Computed values

r2SCAN run on LuRu3B2 (P6/mmm) finished: shear modulus G = 114 GPa, Young's modulus = 295 GPa
r2SCAN run on Ba1 Co1 O5 Ru1 (No. 131) finished: shear modulus G = 39 GPa, Young's modulus = 104 GPa
r2SCAN+rVV10 run on TaIrSi (Pnma) finished: shear modulus G = 143 GPa, Young's modulus = 367 GPa
r2SCAN run on Mg1 Se4 Zn3 (No. 121) finished: shear modulus G = 26 GPa, Young's modulus = 67 GPa
r2SCAN run on Fe2AlB2 MAB phase finished: shear modulus G = 157 GPa, Young's modulus = 383 GPa [measured: shear modulus 107.7 GPa (298 K, mechanical resonance), Young's modulus 264.5 GPa (298 K, mechanical resonance)]
r2SCAN run on Cl14 Cs20 P6 Te1 (No. 147) finished: shear modulus G = 5 GPa, Young's modulus = 14 GPa
r2SCAN run on Ca1 Mg1 Mo2 N4 (No. 164) finished: shear modulus G = 180 GPa, Young's modulus = 435 GPa
r2SCAN run on Ge3 O8 Si1 (No. 154) finished: shear modulus G = 31 GPa, Young's modulus = 75 GPa
r2SCAN run on Mg2Ge2O4(O2) (C2) finished: shear modulus G = 31 GPa, Young's modulus = 82 GPa
r2SCAN run on C1 Ga2 Mn2 (No. 194) finished: shear modulus G = 78 GPa, Young's modulus = 192 GPa
r2SCAN+U run on Li2 O2 V1 (No. 164) finished: shear modulus G = 87 GPa, Young's modulus = 211 GPa
r2SCAN+U run on Mn1 O3 Zr1 (No. 62) finished: shear modulus G = 83 GPa, Young's modulus = 215 GPa